DFT results

Crystal; Space group; Case; Method; Remark; Result; experiment
Sc7TiAs8; Fm-3m; -; r2SCAN; -; compression modulus 96 GPa; -
Ge3As2Te6; P63mc; -; rev-vdW-DF2; -; average volume per atom 27.7 Å³/atom; -
Sn3Ti6C4; P-6m2; -; r2SCAN; -; compression modulus 147 GPa; -
V3HfO6; R3; -; r2SCAN; the magnetic order is undecided; "largest atom-resolved magnetic moment 1.72 μ_B; volume magnetization μ0M 0.00 T"; -
Ti3CuS6; R3m; -; r2SCAN; -; average volume per atom 18.6 Å³/atom; -
Zr6Sc3C8; P1; -; r2SCAN; -; "density 5.46 g/cm3; ΔE vs. competing phases 27 meV per atom; cohesive energy Ec 7.17 eV per atom; total DOS at the Fermi energy 0.13 per eV per atom"; -
KBaMnUO6; P4/nmm; -; r2SCAN; -; E_form -2.89 eV per atom; -
NaGeB3; Amm2; -; r²SCAN+rVV10; -; net spin moment 0.00 μB per atom; -
CaSnP2O8; C2/m; -; DD-RSH-CAM with spin-orbit coupling; -; calculated DD-RSH-CAM Eg(min. direct) − Eg(fundamental) 0.20 eV; -
epsilon-Cu3Sn; Cmcm; (010) surface; RPBE; on (010), next to Cu and Sn; "RPBE energy barrier for dissociative chemisorption of O2(g) 0.05 eV; RPBE dissociative adsorption energy of O2 (adjacent fragments) -2.29 eV"; -
NiTe3; P2/m; -; r²SCAN+rVV10; -; "exfoliation energy normalised by in-plane area 32.7 meV/Å^2; exfoliation energy without dispersion correction 14.2 meV/Å^2"; -
Nb2RaO6; Fd-3m; -; r2SCAN; -; "area-averaged γ of the equilibrium crystal shape (ECS) 0.66 J m⁻²; fraction of the Wulff shape covered by the predominant {hkl} family 67 %; equilibrium crystal shape (ECS) flatness 1; elongation of the Wulff polyhedron 1; Wadell sphericity of the Wulff polyhedron 0.96; formation energy at a particle size of 5 nm -2.918 eV per atom"; -
Ca2CsCl5; Cmmm; -; HSE06; -; calculated energy gap 6.36 eV; -
CsLiWO4; Cc; -; r2SCAN; -; average volume per atom 20.5 Å³/atom; -
Si5As6O25; P1; -; r2SCAN; -; average volume per atom 13.3 Å³/atom; -
TiBaN2; P3_121; -; r2SCAN; -; net spin moment 0.00 μB per atom; -
Nd3AsSe3; R3c; face: (1 0 0); a search for surface states (r²SCAN+rVV10); 4f levels left out; "calculated part of the energy gap Eg taken up by surface states 0.41 eV; calculated extension of filled surface states into the gap from the valence band edge 0.41 eV; calculated energy depth to which empty surface states extend into the bandgap 0.00 eV"; -
Ta3Co3Sb4; I-43d; -; r²SCAN+rVV10; -; compression modulus 174 GPa; -
K3PO4; Pnma; -; r2SCAN; -; net spin moment 0.00 μB per atom; -
ZnZr5Sb3; P6_3/mcm; -; r2SCAN; -; compression modulus 122 GPa; -
lithium gallium disulfide (LiGaS2); P-4m2; face: (0 0 1); r²SCAN+rVV10; -; contribution of {001} to the surface area of the equilibrium crystal shape (ECS) 8 %; -
InGa2Te3; C2/m; -; HSE06; -; calculated Eg^dir 1.63 eV; -
SmRu2Si2; Pnma; -; r2SCAN; -; E_form -0.88 eV per atom; -
silver tantalate (AgTaO3); R-3c; neutral oxygen-site vacancy, O-rich; r2SCAN; -; E_form 4.90 eV; -
ScVO4; Cmcm; -; r2SCAN; -; average volume per atom 13.0 Å³/atom; ScVO4 (I41/amd): volume = 11.79 Å³/atom (296 K, diffraction)
Ti6C2N; P4_2/mnm; helium at an interstitial site; r2SCAN; -; "E_bind (single He interstitial) -2.39 eV; effective volume of one added helium atom 2.5 Å^3; net spin moment change of the simulation cell after inserting one helium atom 0.00 μ_B"; -
NiO2; Pnma; -; r²SCAN+rVV10; -; net spin moment 0.00 μB per atom; -
Tc3Si; P4_2/n; -; r2SCAN; -; net spin moment 0.00 μB per atom; -
Al2GeO5; P-1; (11-2) slab; r2SCAN; -; surface energy γ 1.57 J m⁻²; -
Ti3Zn4Ge3O16; P1; -; r2SCAN; -; compression modulus 171 GPa; -
ZnMg2TeSe2; Imm2; -; the study of doping limits (r²SCAN+rVV10, against HSE06's band edges); -; n-type Fermi-level pinning position below the conduction band edge 0.17 eV; -
Th2CN; R-3m; (10-17) slab; r²SCAN+rVV10; -; work function 2.37 eV; -